Computed values

Compound  Space group  Method  Remark  Result  expt.
Mn3Si4  I4/mmm  HSE  -  E_f 0.33 eV per atom  -
BaRuNiAs2  I-4m2  AM05  -  N(E) within ~0.2 eV of E_F 0.796 states/eV per atom  -
SiO2  Ibam  DD-r2SCANH  -  calculated minimum direct band gap 10.52 eV  SiO2 (P42/mnm): optical gap = 8.75 eV (single crystal, 290 K, optical absorption threshold)
ordered SnS0.2Se0.6Te0.2  R3m  r²SCAN  -  calculated band gap 0.28 eV  -
CdHBr  P1  HSE  -  calculated band gap 2.72 eV  -
K2Li2SnTe4  C222  GGA-PBEsol  -  E_f -0.75 eV per atom  -
ordered Zr0.75Ti0.25Si  Pm  MACE-MPA-0 (machine-learned potential)  without LO-TO splitting  highest optical phonon frequency at Γ 363 cm^-1  -
Nb3CrC4  Pm-3m  HSE  -  N(E) within ~0.4 eV of E_F 0.243 states/eV per atom; spin polarization around the Fermi energy -13.77 %; ω_max(Γ) of the simulation cell 630.9 cm^-1; largest single-site spin moment (m_max) 2.512 Bohr magnetons  -